Computed values

We ran r2SCAN on the (0001) surface of MgMn6Sn6 (space group P6/mmm) and found that its surface energy is 0.79 J/m2.
When rock-salt calcium telluride is calculated with strained cells' levels (r2SCAN, without spin-orbit coupling), the electrons' deformation potential is 3.7 eV.
We ran r2SCAN on PdPtB (space group Fdd2, No. 43) and found that its density is 13.60 g/cm³, its energy above competing phases is 21 meV/atom, its cohesive energy is 5.62 eV/atom and its states at Fermi level is 0.28 per eV per atom.
When Ag2CdSiSeS3 (space group Cm) is calculated with HSE06, the calculated band gap is 1.90 eV.
We ran r2SCAN+rVV10 on the monoclinic barium orthotitanate (102) surface and found that its surface energy is 0.87 J/m2.
When MgVO$_{3}$ (space group Cmcm, No. 63) is calculated with PBEsol, on the structure from r2SCAN+U, of the electrons alone, at long wavelengths, the refractive index in PBEsol is 1.936 and the birefringence in PBEsol is 0.348.
We ran r2SCAN+U on Ga$_{2}$VO$_{4}$ (space group P4$_{1}$22, No. 91) (temperature: 300) (remark: without scattering by spins) and found that its lattice thermal conductivity in its best direction at 300 K by the Boltzmann equation in r2SCAN+U is 27.14 W/(m K), its mean lattice thermal conductivity with one isotope of each element at 300 K by the Boltzmann equation in r2SCAN+U is 26.93 W/(m K), its lattice thermal conductivity along a at 300 K by the Boltzmann equation in r2SCAN+U is 26.47 W/(m K), its lattice thermal conductivity along b at 300 K by the Boltzmann equation in r2SCAN+U is 26.47 W/(m K) and its lattice thermal conductivity along c at 300 K by the Boltzmann equation in r2SCAN+U is 27.14 W/(m K).
We ran r2SCAN on ordered Hg$_{0.2}$Cd$_{0.8}$ (space group I4/mmm, No. 139) and found that its bulk modulus is 51 GPa.
We ran r2SCAN+rVV10 on the (021) surface of Cu2CdGeTe3Se (space group Cm) (remark: may be polar) and found that its surface energy is 0.52 J/m2.
We ran ensemble Monte Carlo (on r2SCAN's valleys corrected by HSE06) on β-lithium gallate and found that its mean velocity of electrons over their first 50 nm at 300 kV/cm is 1.45 10⁷ cm/s and its drift velocity of electrons at 300 kV/cm is 1.50 10⁷ cm/s.
We ran r2SCAN on Sc$_{2}$Ni$_{2}$Sn (space group P4/mbm, No. 127) and found that its volume is 16.8 Å³/atom. In the lab, Sc2Ni2Sn (P4/mbm) shows a volume of 17.00 Å³/atom (diffraction).
When KHf4Se8 (space group R-3m) is calculated with r2SCAN, the bulk modulus is 22 GPa.